DFT results

HfMo2N3 (space group No. 12) (+0.8% biaxial strain parallel to (010)) was studied in PET-MAD-S 1.6 (machine-learned potential), where its V/N equals 10.8 A^3/atom. Within rev-vdW-DF2, Pb2TiNbO6 (space group No. 123) (at a pressure of 2.5 GPa) is found to have a V/N of 13.0 A^3/atom. Within rev-vdW-DF2, SnPtS4 (space group No. 10) is found to have a V/N of 20.7 A^3/atom. Within GGA-PBE, C15 ScAl2 (space group Fd-3m) is found to have a V/N of 18.2 A^3/atom. Within r²SCAN, TiCu (space group No. 187) is found to have a V/N of 14.2 A^3/atom. In experiments on TiCu (P4/mmm), the volume is 14.08 Å³/atom (diffraction). Within PET-MAD-S 1.6 (machine-learned potential), CuPt (space group No. 221) is found to have a V/N of 13.5 A^3/atom. Within rVV10, Ge3SiC2 (space group No. 156) (at a pressure of 2 GPa) is found to have a V/N of 15.6 A^3/atom. Within MACE-MPA-0+D3(BJ) (machine-learned potential), B6P5N (space group No. 157) is found to have a V/N of 10.8 A^3/atom.